DFT results

crystal  space group  system  method  remark  highest-frequency Γ mode without LO–TO splitting [1/cm]  experiment
Sr4SbNbS8  C2/m  -  PET-OMat-S (machine-learned potential)  without LO-TO splitting  347  -
Sc2YAlO6  P-6m2  -  SevenNet-l3i5+D3(BJ) (machine-learned potential)  without LO-TO splitting  801  -
wurtzite magnesium telluride  P63mc  -  PET-OMAD-S+D3(BJ) (machine-learned potential)  without LO-TO splitting  271  -
4H-Cu  P63/mmc  -  GFN1-xTB (tight binding)  without LO-TO splitting  149  -
SrSnPCl  R3m  -  PET-OMat-S (machine-learned potential)  doubtful: it relaxed to a cell whose proportions differ from the given one's by over 8%; without LO-TO splitting  273  -
vacancy-ordered double perovskite cesium tin(IV) iodide  -  -1% biaxial strain in the (110) plane  MACE-MPA-0 (machine-learned potential)  without LO-TO splitting  149  -
YAl3Ga2N6  P3m1  -3.6% biaxial strain in the (0001) plane  PET-OMat-S (machine-learned potential)  without LO-TO splitting  763  -
trigonal ordered AlP0.5As0.5  P3m1  -  GGA-PBEsol  without LO-TO splitting  412  -
orthorhombic ordered CsPbBr1.5I1.5  Cmmm  -  GGA-PBEsol  without LO-TO splitting  131  -
PbSnCO  P3m1  -  LDA  without LO-TO splitting  630  -
alpha-platinum dioxide  P-3m1  +3.6% biaxial strain in the (0001) plane  PBE+D3(BJ)  without LO-TO splitting  519  unstrained PtO2 (α, P-3m1): highest zone-centre phonon 560 cm⁻¹ (Eg, highest of Raman-active modes only, Raman scattering)
orthorhombic ordered Hf0.75Zr0.25  Pmm2  +2.4% biaxial strain in the (010) plane  GGA-PBEsol  without LO-TO splitting  157  -
hexagonal Ge2SiC  P-6m2  at 0.5 GPa  r2SCAN+D3(BJ)  without LO-TO splitting  509  -
tetragonal Fe6PtPd  P4/mmm  -  PET-OMat-S (machine-learned potential)  without LO-TO splitting  268  -
CdTeMoO6  P-421m  -1.2% biaxial strain in the (001) plane  PBE+D3(BJ)  without LO-TO splitting  929  -
tetragonal Bi2Pd  I4/mmm  +1.2% biaxial strain in the (001) plane  LDA  without LO-TO splitting  111  -
monoclinic PbGe2SiO8  C2  -  MACE-MPA-0 (machine-learned potential)  without LO-TO splitting  983  -
alpha-cesium lead bromide  -  +1% uniaxial strain along [110]  GGA-PBEsol  without LO-TO splitting  94  -
Ni3SO6  R3  -  PET-OMat-S (machine-learned potential)  without LO-TO splitting  704  -
t-zirconia  -  at 5 GPa  PET-OMat-S+D3(BJ) (machine-learned potential)  without LO-TO splitting  659  ZrO2 (tetragonal, P42/nmc) at ambient pressure: highest zone-centre phonon 648 cm⁻¹ (powder, Raman spectroscopy)
trigonal Cd6S2Se3Te  P3m1  -  Stillinger-Weber (force field)  without LO-TO splitting  361  -
fluorite-type PtIn2  -  -  GGA-PBEsol  without LO-TO splitting  139  -
trigonal CdCu3S2Se2  P3m1  -  PET-OMAD-S (machine-learned potential)  without LO-TO splitting  324  -
antiferrodistortive strontium titanate  -  -0.75% biaxial strain in the (001) plane  rigid-ion Morse (force field)  doubtful: this method may have relaxed the cell to another structure than the given one; without LO-TO splitting  703  unstrained SrTiO3 (cubic perovskite, Pm-3m): highest zone-centre phonon 546.1 cm⁻¹ (single crystal, 300 K, FTIR reflectivity)